We ran r²SCAN on Sn5Ge7 [C2] (+1.5% biaxial strain in the (010) plane) and found that its a is 9.030 Å, its cell length b is 8.880 Å, its lattice constant c is 7.655 Å, its mass density is 5.962 g/cm³, its mean nearest-neighbor separation is 2.598 Å and its shortest Sn–neighbor distance in the first coordination shell is 2.679 Å.
We ran LDA on yttrium germanide (YGe<sub>2</sub>) [P6/mmm, #191] and found that its volume is 20.4 Å³/atom.
We ran SevenNet-l3i5 (machine-learned potential) on a sheet of MnI2 (-1% uniaxial strain along a shortest lattice vector) and found that its ΔE vs. the undeformed cell is 0.242 meV atom⁻¹ and its uniaxial stress (tension positive) is -0.156 N/m.
When SnSi3O8 [P2/m] is calculated with r²SCAN, the bulk modulus B<sub>0</sub> is 282 GPa.
We ran PBE on zirconium vanadium nitride (ZrVN<sub>2</sub>) [P-6m2, #187] (remark: without LO-TO splitting) and found that its maximum zone-center phonon frequency (no LO-TO splitting) is 648 cm^-1.
We ran LDA on copper nickel lead sulfide (Cu<sub>2</sub>NiPbS<sub>4</sub>) [I-4, #82] (+0.8% uniaxial strain along [001]) and found that its mean density of states in a window of roughly ±0.2 eV centred on E<sub>F</sub> is 0.682 states/eV per atom.
We ran WC on ordered Sc<sub>0.5</sub>In<sub>0.5</sub>N [Pna2<sub>1</sub>, #33] and found that its electron effective mass m* is 0.52 m₀.
When Mg2Ni (P6222) at ambient pressure is measured, the volume is 17.25 Å³/atom (diffraction). We ran SevenNet-0 (machine-learned potential) on hexagonal Mg<sub>2</sub>Ni (at 10 GPa) and found that its volume is 15.4 Å³/atom.
We ran PBEsol on yttrium scandium indium nitride (YSc<sub>4</sub>In<sub>3</sub>N<sub>8</sub>) [Pm, #6] and found that its a is 5.630 Å, its cell length b is 3.257 Å, its lattice constant c is 10.72 Å, its mass density is 6.209 g/cm³, its mean nearest-neighbor separation is 2.258 Å and its β angle of the conventional unit cell is 99.45 deg.
We ran SevenNet-0 (machine-learned potential) on Tl2KVF6 [Fm-3m] (remark: without LO-TO splitting) and found that its maximum zone-center phonon frequency (no LO-TO splitting) is 494 cm^-1.
We ran MACE-MPA-0 (machine-learned potential) on Al4 As4 Bi1 Ga1 [R3m, #160] and found that its single-crystal elastic constant C44 is 24.10 GPa.
When CdZn2S2Se [P3m1] (on the lattice of MgZn2S2Se) is calculated with PBEsol, the minimum optical phonon frequency ω<sub>min</sub> at the Γ point (imaginary modes negative) is 41.34 cm^-1, the relative permittivity ε<sub>r</sub> (electronic contribution, averaged over directions) is 6.620 and the long-wavelength refractive index n<sub>∞</sub> averaged over polarisation directions is 2.573.
We ran PBE on iron platinum silicide (FePtSi) [Fdd2, #43] and found that its enthalpy of formation is -0.18 eV per atom.
Measurements on unstrained AgO (C2/c) find a volume of 13.33 Å³/atom (diffraction). We ran r²SCAN on AgO [P42/mmc] (+0.8% biaxial strain in the (001) plane) and found that its volume is 14.6 Å³/atom.
When an atomically thin sheet of bismuth indium selenide (BiInSe<sub>3</sub>) is calculated with PBE, the a is 4.101 Å, the mean nearest-neighbor separation is 2.821 Å, the vertical distance between the top and bottom atoms is 6.715 Å, the shortest In–neighbor distance in the first coordination shell is 2.703 Å and the distance from indium to the furthest atom in its first coordination sphere is 2.985 Å.
When ordered AlP<sub>0.8</sub>As<sub>0.2</sub> [I-4m2, #119] is calculated with PBE+D3, the calculated band gap E<sub>g</sub> is 1.52 eV.
When lead zirconium hafnium oxide (Pb<sub>2</sub>ZrHfO<sub>6</sub>) [P4mm, #99] (on the lattice of Pb2ZrTiO6) is calculated with PBEsol, the mean nearest-neighbor separation is 2.097 Å and the average distance from the Hf site to its 5 nearest neighbors is 2.009 Å.
When LaSi (Pnma) at ambient pressure is measured, the volume is 25.16 Å³/atom (diffraction). We ran PET-OMat-S (machine-learned potential) on FeB-type LaSi [Pnma] (at 1 GPa) and found that its volume is 25.3 Å³/atom.
When As2 B1 Mn4 [P-62m, #189] is calculated with PBE, the volume is 12.5 Å³/atom.
We ran r²SCAN on tantalum niobium antimonide (TaNb<sub>5</sub>Sb<sub>6</sub>) [Cm, #8] and found that its enthalpy of formation is -0.19 eV per atom.
When an atomically thin sheet of tin(IV) oxide is calculated with r²SCAN, the ionisation energy is 8.75 eV.
We ran PBEsol+U on As1 Cd2 O7 V1 [C2/m, #12] (C2/m order with 0% unlike pairs) (remark: doubtful: it includes the strain energy of another functional's geometry) and found that its energy relative to the Cm ordering is 11.11 meV atom⁻¹.
When ZnS (P63mc) is measured, the band gap is 3.91 eV (2H, 2 K, gap at Gamma). When wurtzite ZnS [P63mc] is calculated with PBE0, the calculated E<sub>g</sub> (direct) is 3.966 eV.
We ran SevenNet-l3i5 (machine-learned potential) on hafnium tungsten nitride (HfWN<sub>2</sub>) [P-6, #174] (+0.8% biaxial strain in the (0001) plane) and found that its ΔE vs. the undeformed cell is 1.535 meV atom⁻¹ and its avg. in-plane stress (+ = tension) is 2.525 GPa.